When YCo (Cmcm, #63) (cell parameters taken from YGe) is calculated with LDA, the computed bandgap energy is 0.00 eV.

We ran DSH on InAlN2 (R-3m) and found that its computed bandgap energy is 3.14 eV. Experiment gives Al0.5In0.5N (alloy, wurtzite, P63mc) an optical gap of 2.56 eV (film, sputtered on sapphire, degenerate n-type 10^20-10^21 cm-3, Burstein-Moss shifted).

We ran r²SCAN on CsRbAl₂S₄ (C2, #5) (-3% [010] uniaxial strain, lateral dimensions fixed) and found that its computed bandgap energy is 4.05 eV.

When B2 ruthenium aluminide (Pm-3m, #221) is calculated with GW (G₀W₀@PBEsol), the computed bandgap energy is 0.00 eV. Experiment gives it a band gap of 0 eV (metallic, no gap).

We ran HSE on CuAlSTe (I212121) and found that its computed bandgap energy is 1.77 eV.

When Ca₂PtGaO₆ (R-3, #148) is calculated with r²SCAN-L, the computed bandgap energy is 0.00 eV.

When InAlPSb (P-4m2) is calculated with M06-SX, the computed bandgap energy is 0.89 eV.

When body-centered cubic molybdenum (-0.8% (110) biaxial strain) is calculated with WC, the computed bandgap energy is 0.00 eV. In the lab, unstrained Mo (Im-3m) shows a band gap of 0 eV (a metal, no gap).

When CoPdSi2 (Pmc21) is calculated with HSE, the computed bandgap energy is 0.00 eV.

When La₄SeO₃ (Pm-3m, #221) is calculated with HSEsol, the computed bandgap energy is 0.00 eV.

When Ru5Al (P-6m2) is calculated with WC, the computed bandgap energy is 0.00 eV.

When FrBe2BO3F2 (R32) (+1% biaxial strain in the (0001) plane) is calculated with LDA, the computed bandgap energy is 5.32 eV.

We ran r²SCAN+D3(BJ)-ATM on Y2In2Se5S (Cm) (-3% uniaxial strain along [001]) and found that its computed bandgap energy is 0.76 eV.

We ran HSE on Pd₂In₃ (P-3m1, #164) ((0001) in-plane biaxial strain of -2.4%, no out-of-plane cell relaxation) and found that its computed bandgap energy is 0.00 eV.

We ran HSE on ScLiO₂ (R-3m, #166) and found that its computed bandgap energy is 5.32 eV.

When CoAsO₄ (C2/m, #12) is calculated with PBEsol0, the computed bandgap energy is 4.90 eV.

We ran mBJ on Mg4Se3Te (Cm) (-0.5% uniaxial strain along [010]) and found that its computed bandgap energy is 3.19 eV.

We ran LDA on Ca₃Se₂Te (P-3m1, #164) and found that its computed bandgap energy is 1.21 eV.

When Cd₂MgSTe₂ (Imm2, #44) is calculated with evGW0@r²SCAN, the computed bandgap energy is 2.00 eV.

When infinite-layer LaNiO₂ (-0.8% (001) biaxial strain) is calculated with HSEsol, the computed bandgap energy is 0.00 eV.

When InGa₃P₄ (P-43m, #215) (cell parameters taken from InGa₃As₄) is calculated with HSE, the computed bandgap energy is 1.33 eV.

We ran PBE0 on Cs₂Pd₂PtSe₄ (Fmmm, #69) (-0.75% (010) biaxial strain) and found that its computed bandgap energy is 2.54 eV.

We ran GW (G₀W₀@r²SCAN) on PbCdSe₂ (R-3m, #166) (+2% [0001] uniaxial strain) and found that its computed bandgap energy is 0.97 eV.

We ran LDA on PtZn₂ (P-3m1, #164) and found that its computed bandgap energy is 0.00 eV.